TlFeSe2 (C2/m): theory against experiment

Volume. Calculations give 25.92 Å³/atom with r²SCAN+rVV10, 27.42 Å³/atom with DFT-PBE and 27.19 Å³/atom with DFT-r2SCAN. In the lab it is 25.75 Å³/atom (diffraction).

Band gap. Calculations give 1.78 eV with r²SCANh, 0.96 eV with r²SCAN+rVV10, 1.05 eV with DFT-r2SCAN, 1.67 eV with DFT-HSE06 and 0.38 eV with DFT-PBE. In the lab it is 0.68 eV (electrical conductivity vs temperature).